When Hf5ZrN6 (space group P2/m) (-1% biaxial strain in the (001) plane) is calculated with r2SCAN, the DOS within ~0.4 eV of E_F is 0.271 states/eV per atom, the energy difference ΔE with respect to the unstrained lattice is 3.929 meV atom⁻¹ and the mean in-plane normal stress in the tension-positive convention is -5.114 GPa.
We ran r2SCAN+D4 on alpha-AgF2 (space group Pbca) and found that its DOS within ~0.4 eV of E_F is 0.506 states/eV per atom.
When Hf1 N6 Ti5 (space group No. 12) (+0.8% biaxial strain in the (010) plane) is calculated with RPBE, the DOS within ~0.4 eV of E_F is 0.447 states/eV per atom, the energy difference ΔE with respect to the unstrained lattice is 2.116 meV atom⁻¹ and the mean in-plane normal stress in the tension-positive convention is 4.034 GPa.
Experiment gives Fe6 Ge6 Sc1 (P6/mmm) an ordered moment of 1.52 μB (for Fe, 2 K, powder neutron diffraction). When Fe6 Ge6 Sc1 (space group No. 191) (spins alternating (0001) planes) is calculated with r2SCAN, the DOS within ~0.4 eV of E_F is 0.419 states/eV per atom, the maximum local spin moment is 2.494 Bohr magnetons and the E − E_FM (reference started ferromagnetic) is -20.88 meV per Fe atom.
We ran LDA on Nb1 S5 Se3 W3 (space group No. 6) (+2.25% biaxial strain in the (001) plane) (remark: doubtful) and found that its DOS within ~0.4 eV of E_F is 0.253 states/eV per atom.
When Hf1 O8 Ti1 W2 (space group No. 47) (-0.8% biaxial strain in the (010) plane) is calculated with PBE, the DOS within ~0.4 eV of E_F is 0.586 states/eV per atom, the energy difference ΔE with respect to the unstrained lattice is 2.482 meV atom⁻¹ and the mean in-plane normal stress in the tension-positive convention is -4.304 GPa.
We ran PBEsol on Ir3 O8 W1 (space group No. 12) (+1.5% biaxial strain in the (100) plane) and found that its DOS within ~0.4 eV of E_F is 0.420 states/eV per atom.
When WMo3Si8 (space group C2/m) (-0.8% biaxial strain in the (001) plane) is calculated with r2SCAN, the DOS within ~0.4 eV of E_F is 0.092 states/eV per atom, the energy difference ΔE with respect to the unstrained lattice is 3.047 meV atom⁻¹ and the mean in-plane normal stress in the tension-positive convention is -4.474 GPa.
We ran PBE on C3 Mo2 Ti1 (space group No. 187) (+4.5% biaxial strain in the (0001) plane) and found that its DOS within ~0.4 eV of E_F is 0.469 states/eV per atom, its energy difference ΔE with respect to the unstrained lattice is 74.91 meV atom⁻¹ and its mean in-plane normal stress in the tension-positive convention is 24.14 GPa.
When Si8GeCSn6 (space group Cm) is calculated with PBEsol, the DOS within ~0.4 eV of E_F is 0.224 states/eV per atom.
We ran PBE+D3(BJ) on Cu5 In3 O4 (space group No. 8) (at 7.5 GPa) (remark: doubtful) and found that its DOS within ~0.4 eV of E_F is 0.180 states/eV per atom.
When Ta6O13 (space group C2/m) (+2.4% biaxial strain in the (001) plane) is calculated with rSCAN, the DOS within ~0.4 eV of E_F is 0.294 states/eV per atom.
We ran PBE on Br1 I1 Pd1 (space group No. 160) and found that its DOS within ~0.4 eV of E_F is 1.202 states/eV per atom.
We ran PBEsol on O8 Ti3 V1 (space group No. 12) (+3% uniaxial strain along [010], other dimensions held) (remark: doubtful) and found that its DOS within ~0.4 eV of E_F is 0.280 states/eV per atom and its spin polarization around the Fermi energy is 91.34 %.
We ran PBEsol on O6 Se1 W1 (space group No. 35) (on the lattice of WMoO6) and found that its DOS within ~0.4 eV of E_F is 0.400 states/eV per atom.
When Te (space group No. 12) (at 2 GPa) is calculated with MS2, the DOS within ~0.4 eV of E_F is 0.534 states/eV per atom.
When TaSi3C4 (space group P3m1) is calculated with r2SCAN, the DOS within ~0.4 eV of E_F is 0.132 states/eV per atom.
When C1 N5 Ta6 (space group No. 10) is calculated with PBEsol, the DOS within ~0.4 eV of E_F is 0.366 states/eV per atom.
We ran PBEsol on B3 Cr2 W1 (space group No. 12) and found that its DOS within ~0.4 eV of E_F is 0.622 states/eV per atom and its energy relative to the Amm2 ordering is 9.085 meV atom⁻¹.
We ran optB88-vdW on Al1 C1 Hf1 V1 (space group No. 164) (P-3m1 order with 25% unlike pairs) and found that its DOS within ~0.4 eV of E_F is 0.525 states/eV per atom.
When Fe2 S4 Zn1 (space group No. 227) is calculated with RPBE (remark: doubtful), the DOS within ~0.4 eV of E_F is 0.729 states/eV per atom and the spin polarization around the Fermi energy is -88.27 %.
When La2Ba2CuO6 (space group I4/mmm) (on the lattice of Tl2Ba2CuO6) is calculated with r2SCAN, the DOS within ~0.4 eV of E_F is 0.118 states/eV per atom.
We ran PBE on Nb3 Ni4 Si4 W1 (space group No. 6) (-2.4% biaxial strain in the (001) plane) and found that its DOS within ~0.4 eV of E_F is 0.581 states/eV per atom.
When WTi2SnS8 (space group C2/m) (-2% uniaxial strain along [001]) is calculated with vdW-DF-cx, the DOS within ~0.4 eV of E_F is 0.384 states/eV per atom.